DFT results

PBE gives beta-Sn3N4 [P63/m] (remark: doubtful: the gap is so narrow that the bands may be inverted) an average electron effective mass of 0.10 mₑ.
HSE06@PBE predicts that antifluorite dipotassium selenide [Fm-3m, cubic] (+3% biaxial (001) strain at constant perpendicular cell length) has a calculated band-gap energy of 2.86 eV.
MACE-MPA-0 (machine-learned potential) predicts that Mg3BIn [Pm-3m, cubic] (remark: without LO-TO splitting) has a highest phonon wavenumber at q = 0 (without LO–TO splitting) of 504 cm⁻¹.
LDA predicts that Ag3Bi [Pm-3m, cubic] has a density of states N(E) averaged over approximately EF ± 0.2 eV of 0.294 states/eV per atom and a mean Fermi speed of 10.67 10⁵ m/s.
HSE06 gives rhombohedral LaFeO3 [R-3c] (at 6 GPa) a largest on-site spin moment of 4.083 μB. Experimentally, LaFeO3 (orthorhombic perovskite, Pnma) at ambient pressure has an ordered moment of 4.6 μB (for Fe).
vdW-DF-cx gives Hf6NbC4N3 [R3m] (remark: doubtful: it includes the strain energy of another functional's geometry) an enthalpy of formation of -1.47 eV/atom.
PBEsol gives a 2D form of Bi3SbTe6 an ionization energy of 5.24 eV.
vdW-DF-cx gives CdZnSn2O6 [R3] a calculated band-gap energy of 1.00 eV.
PBE gives α-quartz GeO2 [P3221] an average volume per atom of 14.4 Å³ per atom. Measurements on it find a volume of 13.54 Å³/atom (298 K, diffraction).
LDA (VWN) predicts that a 2D form of ZrSnS2Se2 (in-plane εxx = εyy = +1%) has a density of states N(E) averaged over approximately EF ± 0.2 eV of 0.160 states/eV per atom.
PET-MAD-S 1.6 (machine-learned potential) gives zinc-blende gallium(III) arsenide [F-43m, cubic] ((110) biaxial strain, ε = +1.2%) an average volume per atom of 23.2 Å³ per atom. As measured, unstrained GaAs (F-43m) has a volume of 22.59 Å³/atom (diffraction).
AM05 gives HfAu [Pm-3m] a density of states N(E) averaged over approximately EF ± 0.2 eV of 1.190 states/eV per atom, a mean Fermi speed of 4.039 10⁵ m/s, a Voigt–Reuss–Hill shear modulus of 15.36 GPa, an elastic constant C11 of 167.8 GPa, an elastic constant C12 of 165.6 GPa and an isotropic Poisson ratio (VRH) of 0.455.
PBEsol predicts that ScGe2TaO6 [Amm2] has a calculated lowest direct band-gap energy E_dir of 3.033 eV.
PBE+D3 predicts that InGaAl2P4 [R3m, rhombohedral] (+1.5% biaxial (10-10) strain at constant perpendicular cell length) has a calculated lowest direct band-gap energy E_dir of 1.105 eV.
PBE predicts that Zn4S3Te [Cm] has an average volume per atom of 22.5 Å³ per atom.
MACE-MPA-0 (machine-learned potential) gives NaSnP [P4/nmm, tetragonal] an average volume per atom of 27.7 Å³ per atom.
CHGNet 0.3.0+D3(BJ) (machine-learned potential) gives tetragonal barium titanium oxide [P4mm, tetragonal] ((001) biaxial strain, ε = -1%) an E(ε) − E(0) of 2.244 meV per atom and a mean biaxial stress (tension positive) of -2.751 GPa.
PBE gives AuScSn2O6 [Pmm2, orthorhombic] a calculated lowest direct band-gap energy E_dir of 1.094 eV.
PET-OMat-S (machine-learned potential) predicts that ordered Ta0.5Nb0.5Ru [P4mm, tetragonal] has an elastic constant C44 of 63.19 GPa, an isotropic Poisson ratio (VRH) of 0.361, a polycrystalline longitudinal sound velocity of 5.024 km s⁻¹, an isotropic aggregate VS of 2.341 km s⁻¹ and a Debye temperature from elastic constants of 310.4 K.
PBEsol+D3(BJ) gives Zn3S2Se [P63mc, hexagonal] a relative energy vs. the P3m1 ordering with 33% heteroatomic pairs of 0.045 meV per atom.
LDA predicts that CdHgAsCl [P3m1, trigonal] has a density of states N(E) averaged over approximately EF ± 0.2 eV of 0.177 states/eV per atom.
PET-OMAD-S (machine-learned potential) gives MgHg2S3 [Pmn21, orthorhombic] a minimum optical phonon frequency ω_min at the Γ point (imaginary modes negative) of 20.33 cm⁻¹.
MACE-MPA-0 (machine-learned potential) gives Mg3HgO4 [Cm] a bulk modulus B0 of 94 GPa.
PBEsol predicts that Ba2ScTaO6 [P4/mmm, tetragonal] (+1.5% [100] uniaxial strain, lateral dimensions fixed) has an E(ε) − E(0) of 2.826 meV per atom and a uniaxial stress (tension positive) of 4.634 GPa.
PBEsol predicts that Rb2NaAgTi2O6 [C2, monoclinic] (+2.25% [001]/[010] shear strain) has a calculated band-gap energy of 2.34 eV.
PBE+D3(BJ) gives PtNiTe2 [R3m, rhombohedral] an enthalpy of formation of -0.24 eV/atom.
PET-OMat-S (machine-learned potential) predicts that VAl [P-6m2] (+4.5% biaxial strain in the (0001) plane) (remark: without LO-TO splitting) has a highest phonon wavenumber at q = 0 (without LO–TO splitting) of 364 cm⁻¹.
r2SCAN+rVV10 gives a 2D form of ordered GeSe0.5Te0.5 (in-plane εxx = εyy = +6%) an E(ε) − E(0) of 45.27 meV per atom and an avg. in-plane σ2D (tension > 0) of 4.673 N/m.
PBE gives ordered Sn0.75Si0.25 [P63mc, hexagonal] (remark: without LO-TO splitting) a highest phonon wavenumber at q = 0 (without LO–TO splitting) of 314 cm⁻¹.
HSE06@PBE gives Zn2SO [Cm, monoclinic] a calculated band-gap energy of 2.66 eV. In experiments on ZnO0.5S0.5 (alloy), the band gap is 2.6 eV (film).
WC gives Cs2FeGaS4 [C2, monoclinic] (+3% biaxial (001) strain at constant perpendicular cell length) (remark: doubtful) an average electron effective mass of 4.09 mₑ.
PBE gives Al3P2As [P3m1] (-1% uniaxial strain along [0001]) an a-axis lattice constant of 3.945 Å, a c-axis lattice parameter of 19.22 Å, a density of 2.792 g/cc, a mean NN distance of 2.397 Å, a distance from phosphorus to the closest atom in its first coordination shell of 2.381 Å and a d_max from P to its first coordination shell of 2.401 Å.